Computed values

At the rSCAN level, cubic VMnIn2 (F-43m) shows a heat of formation of 0.41 eV per atom.
According to HISS, Ca3MgAg2 (P4/mmm) has a DOS within ~0.2 eV of E_F of 0.607 states/eV per atom.
According to r²SCAN, Ruddlesden-Popper Ba2ZrO4 (I4/mmm) (-3% biaxial strain in the (001) plane) has a frequency of the lowest Γ-point optical mode (negative values denote imaginary frequencies) of 92.40 cm^-1, a mean high-frequency relative permittivity of 4.186, a n_∞ (orientational average) of 2.046 and a birefringence Δn (n_e − n_o) of 0.004.
According to PBEsol, triclinic K6B2AsP3 (P1) has a static k value of 9.6.
According to PBEsol, monoclinic Ba3SrPb2S8 (C2) (remark: without LO-TO splitting) has an ω_max(Γ) of 301 cm^-1.
At the HISS level, W3Ge (P4/mmm) (on the lattice of V3Ge) shows a theoretical VBM–CBM gap of 0.00 eV.
At the r²SCAN level, monoclinic Sr2ZrTiO6 (C2/m) (biaxial ε_∥ = -1.6%, (001) plane) shows a frequency of the lowest Γ-point optical mode (negative values denote imaginary frequencies) of 75.30 cm^-1, a mean high-frequency relative permittivity of 4.839 and a n_∞ (orientational average) of 2.200.
According to r2SCAN+rVV10, ZrMoSe4 (P-6m2) has a frequency of the lowest Γ-point optical mode (negative values denote imaginary frequencies) of 20.31 cm^-1.
According to PBEsol, ZnTe (P3m1) has a frequency of the lowest Γ-point optical mode (negative values denote imaginary frequencies) of 20.48 cm^-1, an average lattice thermal conductivity at 300 K of 15.89 W/(m K), a lattice thermal conductivity κ_⊥ (normal to c) at 300 K of 16.87 W/(m K), a κ_L,c(300 K) of 13.93 W/(m K) and a mean phonon thermal conductivity κ_ph at 300 K, excluding phonon-isotope scattering of 16.50 W/(m K). Experiment gives ZnTe (F-43m) a thermal conductivity of 0.18 W/(cm K), or 18 W/(m K) (300 K, lattice part), a thermal conductivity of 13.21 W/(m K) (295 K, photopyroelectric diffusivity and effusivity) and a thermal conductivity of 18 W/(m K) (300 K).
According to HSE06, LiGaSi2O6 (C222) has an atomic volume of 13.4 Å³/atom. When LiGaSi2O6 (P21/c) is measured, the volume is 10.08 Å³/atom (273 K, diffraction).
According to PBEsol, tetragonal CrWPt10 (I4/mmm) (remark: doubtful) has a net magnetic moment μ of 0.09 μ_B/atom.
According to PBEsol, orthorhombic Cd3Zn2Se2Te3 (Imm2) (biaxial ε_∥ = -2%, (010) plane) has an E_strained − E_unstrained of 5.762 meV atom⁻¹ and a direction-averaged in-plane stress σ_ip (positive for tension) of -1.586 GPa.
According to optPBE-vdW, rhombohedral SiCl3 (R-3) (under 2 GPa) has an atomic volume of 25.5 Å³/atom.
At the HSE06 level, CdGaAlSSe3 (P1) (-2% biaxial strain in the (001) plane) shows a frequency of the lowest Γ-point optical mode (negative values denote imaginary frequencies) of 66.80 cm^-1.
At the HSE06 level, triclinic WHfNbO6 (P1) (remark: doubtful) shows an atomic volume of 22.2 Å³/atom.
According to vdW-DF2, hexagonal Ti3Ir2Ga3 (P-62m) has a DOS within ~0.4 eV of E_F of 0.543 states/eV per atom.